Simulation summary

Crystal & Symmetry & System & observed & Functional & Result \\
\hline
tetragonal KCuBi$_{2}$O$_{2}$Se$_{2}$ & No. 115 & constrained to the AgCuBi$_{2}$O$_{2}$Se$_{2}$ lattice & - & AM05 & directionally averaged hole effective mass (harmonic mean) 0.611 mₑ \\
tetragonal MnNi$_{3}$Pt & No. 107 & constrained to the MnNi$_{3}$Co lattice & - & DFT (PBEsol) & density of electronic states g(E) within roughly 0.2 eV on either side of the Fermi level 1.370 states/eV per atom; spin polarization ratio near the Fermi energy 23.56 %; maximum spin magnetic moment on a single atom 2.282 Bohr magnetons \\
orthorhombic Cd$_{4}$Zn$_{4}$Se$_{7}$Te & No. 25 & +4.5% shear, axes [001] and [100] & - & N12-SX & calculated energy band gap 1.59 eV \\
monoclinic AlTeS & No. 14 & +1.5% shear, axes [010] and [001] & - & r2SCAN meta-GGA & E$_{strain}$ 1.289 meV atom⁻¹; τ 1.285 GPa \\
tetragonal Co$_{4}$AgPd & No. 123 & - & - & PET-OMat-S (machine-learned potential) & isotropic shear modulus μ (Hill approximation) 64.80 GPa; VRH Young's modulus 169.8 GPa; single-crystal elastic constant C11 251.9 GPa; single-crystal elastic constant C12 77.78 GPa; single-crystal elastic constant C13 122.2 GPa; single-crystal elastic constant C33 191.5 GPa \\
orthorhombic plutonium & No. 70 & - & - & MACE-MPA-0 (machine-learned potential) & lowest zone-centre optic mode frequency (negative when imaginary) 128.2 cm-1 \\
tetragonal Ce$_{2}$FeO$_{4}$ & No. 139 & - & - & r2SCAN meta-GGA & net magnetization 0.78 μB/atom \\
orthorhombic ZrRhPdPt & No. 47 & - & - & WC & density of electronic states g(E) within roughly 0.2 eV on either side of the Fermi level 0.764 states/eV per atom; average Fermi velocity 3.315 10⁵ m/s \\
monoclinic LuCrO$_{4}$ & No. 15 & - & LuCrO4 (I41/amd): volume 12.71 Å³/atom (diffraction) & PET-OMat-S (machine-learned potential) & mean atomic volume 11.5 Å³ per atom \\
Mn3B4 & Immm & at 16 GPa & Mn3B4 (orthorhombic, Immm) at ambient pressure: ordered moment 0.44 μB (for Mn, 4.2 K, Mn II site) & r2SCAN meta-GGA & density of electronic states g(E) within roughly 0.2 eV on either side of the Fermi level 0.315 states/eV per atom; spin polarization ratio near the Fermi energy -4.24 %; maximum spin magnetic moment on a single atom 2.343 Bohr magnetons \\
cubic HfMnIrGe & No. 216 & - & - & HSE06 hybrid DFT & calculated energy band gap 1.10 eV \\
Co6NiPd & Pm & - & - & DFT (PBEsol) & net magnetization 1.37 μB/atom \\
orthorhombic Pt$_{3}$Ag$_{5}$ & No. 65 & - & - & r²SCAN-L & mean atomic volume 16.8 Å³ per atom \\
rhombohedral molybdenum diboride & - & - & - & DFT (PBEsol) & density of electronic states g(E) within roughly 0.2 eV on either side of the Fermi level 0.308 states/eV per atom \\
orthorhombic La$_{4}$PdAg$_{3}$ & No. 25 & - & - & r2SCAN meta-GGA & density of electronic states g(E) within roughly 0.2 eV on either side of the Fermi level 0.895 states/eV per atom \\
tetragonal W$_{3}$MoCu$_{2}$Al$_{10}$ & No. 123 & - & - & PET-OMat-S (machine-learned potential) & mean atomic volume 14.8 Å³ per atom \\